With HSE06, we obtain for Hf2SiGe (Amm2) a calculated band gap of 0.00 eV.
With HSE06, we obtain for cubic Ca₄Po₃Te (Pm3̄m) (+3.6% biaxial strain in (001), no Poisson relaxation) a calculated band gap of 2.33 eV.
When unstrained AgAlO2 (3-layer polytype, R-3m) is measured, the band gap is 3.2 eV (powder, diffuse reflectance). Calculations on alpha-silver aluminate (+2.4% biaxial strain in (101̄0), no Poisson relaxation) with r²SCAN yield a calculated band gap of 1.59 eV.
With r²SCAN+rVV10, we obtain for Pb4CdS4Se (R3m) a calculated band gap of 0.75 eV.
With HSE03, we obtain for rhombohedral GaAl₃P₂Bi₂ (R3m) ((0001) biaxial strain, ε = -0.75%) a calculated band gap of 0.00 eV.
Calculations on rhombohedral ZrTi₂NbN₄ (R3m) with r²SCAN yield a calculated band gap of 0.00 eV.
When ZnMoO4 (wolframite, P2/c) is measured, the band gap is 3.22 eV. With SCAN, we obtain for ZnMoO4 (I41/a) a calculated band gap of 1.94 eV.
Calculations on Rb2PdCl3Br (Amm2) with GW (G0W0 from r²SCAN) yield a calculated band gap of 4.32 eV.